{"compound": "HgSnSe", "space_group": "Cmme, orthorhombic", "method": "r2SCAN+rVV10", "mean atomic volume [Å³/atom]": 27}
{"compound": "Ca2Sc8Pt9", "space_group": "I4/mmm, tetragonal", "method": "DFT-r2SCAN", "mean atomic volume [Å³/atom]": 19}
{"compound": "Ti2W7N10", "space_group": "P4/mmm, tetragonal", "method": "DFT-r2SCAN", "mean atomic volume [Å³/atom]": 11}
{"compound": "TlGa3O6", "space_group": "Pna21, orthorhombic", "method": "DFT-r2SCAN", "mean atomic volume [Å³/atom]": 11}
{"compound": "Ag2CdSiSe3S", "space_group": "Cm, monoclinic", "method": "HSE06+D3", "mean atomic volume [Å³/atom]": 24}
{"compound": "Gd2O2Te", "space_group": "I4/mmm, tetragonal", "method": "r2SCAN+rVV10", "mean atomic volume [Å³/atom]": 20, "experiment": "volume 19.67 Å³/atom (diffraction)"}
{"compound": "NiPd3", "space_group": "I4/mmm, tetragonal", "method": "DFT-r2SCAN", "mean atomic volume [Å³/atom]": 14}
{"compound": "La15CuO24", "space_group": "C2, monoclinic", "method": "HSEsol", "mean atomic volume [Å³/atom]": 18}
{"compound": "W4Re", "space_group": "I4/m, tetragonal", "method": "DFT-r2SCAN", "mean atomic volume [Å³/atom]": 16}
{"compound": "Mg3In2Ge3Te9", "space_group": "P3m1, trigonal", "method": "r2SCAN+rVV10", "mean atomic volume [Å³/atom]": 30}
{"compound": "In3Te2", "space_group": "P-3m1", "system": "no spin", "method": "r2SCAN+rVV10", "mean atomic volume [Å³/atom]": 32}
{"compound": "Tl3InO6", "space_group": "Ibca, orthorhombic", "method": "DFT-HSE06", "mean atomic volume [Å³/atom]": 14}
{"compound": "MgRuRhIrGeSi", "space_group": "Pnma, orthorhombic", "method": "DFT-r2SCAN", "mean atomic volume [Å³/atom]": 14}
{"compound": "MgNi2", "space_group": "P63/mmc", "method": "DFT-r2SCAN", "mean atomic volume [Å³/atom]": 13}
{"compound": "TaSe2", "space_group": "P-6m2", "method": "r2SCAN+rVV10", "mean atomic volume [Å³/atom]": 22, "experiment": "TaSe2 (P63/mmc): volume 21.75 Å³/atom (diffraction)"}
{"compound": "Zr3O3N2", "space_group": "P-1", "method": "DFT-r2SCAN", "mean atomic volume [Å³/atom]": 14}
{"compound": "Ga3F8", "space_group": "Immm, orthorhombic", "method": "DFT-r2SCAN", "mean atomic volume [Å³/atom]": 15}
{"compound": "Cs3TaO4", "space_group": "Pmmn, orthorhombic", "method": "r2SCAN+rVV10", "mean atomic volume [Å³/atom]": 24}
{"compound": "Ta4HgBi2", "space_group": "I4/mmm, tetragonal", "method": "DFT-r2SCAN", "mean atomic volume [Å³/atom]": 24}
{"compound": "Hf3CuHgB5", "space_group": "P-3m1, trigonal", "method": "DFT-r2SCAN", "mean atomic volume [Å³/atom]": 12}
{"compound": "Ti3VReCoO", "space_group": "I41md, tetragonal", "method": "DFT-r2SCAN", "mean atomic volume [Å³/atom]": 13}
{"compound": "GaS2", "space_group": "P-4m2, tetragonal", "method": "optB86b-vdW", "mean atomic volume [Å³/atom]": 23}
{"compound": "AgTaF6", "space_group": "Ia-3, cubic", "method": "r2SCAN+rVV10", "mean atomic volume [Å³/atom]": 14, "experiment": "AgTaF6 (P42/mcm): volume 14.98 Å³/atom (diffraction)"}
{"compound": "Zr9Sn3C8", "space_group": "R-3m, rhombohedral", "method": "DFT-r2SCAN", "mean atomic volume [Å³/atom]": 15}